According to r2SCAN, LaLiCu2Ni2 (P-3m1) has a lattice parameter a of 4.047 angstrom, a cell parameter along the c axis of 6.640 angstrom, a ρ_calc of 6.883 g/cm³, a mean nearest-neighbour distance of 2.509 angstrom, a min. La–1NN distance of 2.990 angstrom and a longest La bond length in the first coordination shell of 3.320 angstrom.
According to r2SCAN, ordered Sn0.4Si0.2Ge0.4 (R3m) (under biaxial strain of +2.4% in the (0001) plane) has a lattice parameter a of 4.331 angstrom, a cell parameter along the c axis of 51.67 angstrom, a ρ_calc of 4.875 g/cm³, a mean nearest-neighbour distance of 2.558 angstrom, a min. Si–1NN distance of 2.404 angstrom and a longest Si bond length in the first coordination shell of 2.637 angstrom.
According to r2SCAN, BaCu2GaS4 (I-42m) has a lattice parameter a of 6.409 angstrom, a cell parameter along the c axis of 8.216 angstrom, a ρ_calc of 4.551 g/cm³ and a mean nearest-neighbour distance of 2.411 angstrom.
Measurements on Pt3In (yixunite, Pm-3m) find a density of 18.33 g/cm³ (given as specific gravity). According to r2SCAN, Pt3In (I4/mmm) has a lattice parameter a of 4.080 angstrom, a cell parameter along the c axis of 7.833 angstrom, a ρ_calc of 17.83 g/cm³, a mean nearest-neighbour distance of 2.828 angstrom, a min. In–1NN distance of 2.828 angstrom and a longest In bond length in the first coordination shell of 2.885 angstrom.
At the PBEsol level, Fe3Al2Si (P-3m1) (+2% biaxial strain in the (0001) plane) shows a lattice parameter a of 4.032 angstrom, a cell parameter along the c axis of 4.811 angstrom, a ρ_calc of 6.118 g/cm³, a mean nearest-neighbour distance of 2.395 angstrom, a min. Si–1NN distance of 2.405 angstrom and a longest Si bond length in the first coordination shell of 2.444 angstrom.
As measured, unstrained CrN (B1, Fm-3m) has a density of 6.1 g/cm³ (X-ray density). According to r2SCAN, CrN (P6_3/mmc) (uniaxial strain ∥ [1-100]: -3%) has a lattice parameter a of 2.632 angstrom, a cell parameter along the c axis of 10.33 angstrom, a ρ_calc of 6.947 g/cm³, a mean nearest-neighbour distance of 1.984 angstrom, a min. Cr–1NN distance of 1.977 angstrom and a longest Cr bond length in the first coordination shell of 2.021 angstrom.
According to HSE06+D3, Hf2PtSe3Te3 (Cm) has a lattice parameter a of 14.64 angstrom, a lattice parameter b of 3.849 angstrom, a cell parameter along the c axis of 8.909 angstrom, a ρ_calc of 8.137 g/cm³, a mean nearest-neighbour distance of 2.634 angstrom and a β (conventional cell) of 107.7 degrees.
When AgNCO (Cmcm) is measured, a = 3.88, b = 10.752, c = 5.804 Å (crystal structure redetermination, on the paper's own axes). When AgNCO (orthorhombic, Cmcm) at ambient pressure is measured, the density is 4.107 g/cm³ (single crystal, X-ray density, X-ray diffraction). At the r2SCAN+D3(BJ) level, AgNCO (Cmcm) (under 6 GPa pressure) shows a lattice parameter a of 3.119 angstrom, a lattice parameter b of 11.16 angstrom, a cell parameter along the c axis of 5.675 angstrom, a ρ_calc of 5.040 g/cm³, a mean nearest-neighbour distance of 1.431 angstrom and a min. O–1NN distance of 1.241 angstrom.
At the r2SCAN level, Nb5C4N (R-3m) shows a lattice parameter a of 3.159 angstrom, a cell parameter along the c axis of 38.75 angstrom, a ρ_calc of 7.832 g/cm³ and a mean nearest-neighbour distance of 2.221 angstrom.
According to PBEsol, Np2Ni2In (P4/mbm) (+1.2% uniaxial strain along [110]) (remark: not the ground state) has a lattice parameter a of 7.067 angstrom, a cell parameter along the c axis of 3.693 angstrom, a ρ_calc of 12.72 g/cm³, a mean nearest-neighbour distance of 2.734 angstrom, a min. In–1NN distance of 2.739 angstrom and a longest In bond length in the first coordination shell of 2.760 angstrom.
At the PBEsol level, CoPd7Pt (Imm2) (spin-restricted) shows a lattice parameter a of 3.833 angstrom, a lattice parameter b of 8.143 angstrom, a cell parameter along the c axis of 8.140 angstrom, a ρ_calc of 13.06 g/cm³ and a mean nearest-neighbour distance of 2.664 angstrom.
According to r2SCAN, Mg4Pd6SnPb (C2/m) has a lattice parameter a of 13.64 angstrom, a lattice parameter b of 4.548 angstrom, a cell parameter along the c axis of 7.922 angstrom, a ρ_calc of 8.781 g/cm³, a mean nearest-neighbour distance of 2.731 angstrom and a β (conventional cell) of 125.2 degrees.
According to r2SCAN, HfZr3Ti3In (P3m1) has a lattice parameter a of 6.201 angstrom, a cell parameter along the c axis of 9.941 angstrom, a ρ_calc of 7.129 g/cm³ and a mean nearest-neighbour distance of 2.990 angstrom.
According to PBEsol, CaFe7O12 (Im-3) (remark: not the ground state) has a lattice parameter a of 7.102 angstrom and a mean first-shell distance at the Fe site of 1.881 angstrom.
At the r2SCAN level, InSc2Al4N7 (R3m) shows a lattice parameter a of 3.243 angstrom, a cell parameter along the c axis of 56.60 angstrom, a ρ_calc of 3.970 g/cm³, a mean nearest-neighbour distance of 1.941 angstrom, a min. Sc–1NN distance of 2.045 angstrom and a longest Sc bond length in the first coordination shell of 2.137 angstrom.
At the r2SCAN level, GeSiC (Ima2) shows a lattice parameter a of 2.578 angstrom, a lattice parameter b of 5.340 angstrom, a cell parameter along the c axis of 11.91 angstrom, a ρ_calc of 4.568 g/cm³ and a mean nearest-neighbour distance of 1.871 angstrom.
At the r2SCAN level, ordered Sn0.5625Si0.4375 (P3m1) (under biaxial strain of +0.75% in the (0001) plane) shows a lattice parameter a of 4.307 angstrom, a cell parameter along the c axis of 28.30 angstrom, a ρ_calc of 4.620 g/cm³, a mean nearest-neighbour distance of 2.589 angstrom, a min. Si–1NN distance of 2.349 angstrom and a longest Si bond length in the first coordination shell of 2.636 angstrom.
At the r2SCAN level, ordered Mg0.25Cd0.75S0.25Te0.75 (R3m) shows a lattice parameter a of 4.501 angstrom, a cell parameter along the c axis of 44.11 angstrom, a ρ_calc of 4.997 g/cm³ and a mean nearest-neighbour distance of 2.712 angstrom.
According to r2SCAN, CsHgNO3Cl2 (P63/mmc) has a lattice parameter a of 5.936 angstrom, a cell parameter along the c axis of 11.42 angstrom, a ρ_calc of 4.446 g/cm³ and a mean nearest-neighbour distance of 1.934 angstrom.
According to HSE06, MgHg3S4 (R3m) has a lattice parameter a of 4.151 angstrom, a cell parameter along the c axis of 40.50 angstrom, a ρ_calc of 6.218 g/cm³, a mean nearest-neighbour distance of 2.522 angstrom, a min. S–1NN distance of 2.451 angstrom and a longest S bond length in the first coordination shell of 2.567 angstrom.
According to PBEsol, Nb3Cr5C4 (P4mm) (no spin) has a lattice parameter a of 3.054 angstrom, a cell parameter along the c axis of 14.06 angstrom, a ρ_calc of 7.430 g/cm³ and a mean nearest-neighbour distance of 1.986 angstrom.
According to PBEsol, Cr3Ru (Cmcm) (remark: doubtful) has a lattice parameter a of 5.857 angstrom, a lattice parameter b of 8.147 angstrom, a cell parameter along the c axis of 3.988 angstrom, a ρ_calc of 8.973 g/cm³ and a mean nearest-neighbour distance of 2.434 angstrom.
At the PBEsol level, Ca2Co2N3 (C2/m) (under 5 GPa pressure) shows a lattice parameter a of 9.755 angstrom, a lattice parameter b of 3.255 angstrom, a cell parameter along the c axis of 5.422 angstrom, a ρ_calc of 4.846 g/cm³, a mean nearest-neighbour distance of 1.989 angstrom and a min. Co–1NN distance of 1.832 angstrom.
At the r2SCAN+D3(BJ) level, ordered Cu2Hf0.5Zr0.5Se3 (Pm) shows a lattice parameter a of 6.964 angstrom, a lattice parameter b of 3.756 angstrom, a cell parameter along the c axis of 9.954 angstrom, a ρ_calc of 6.476 g/cm³, a mean nearest-neighbour distance of 2.464 angstrom and a β (conventional cell) of 100.7 degrees.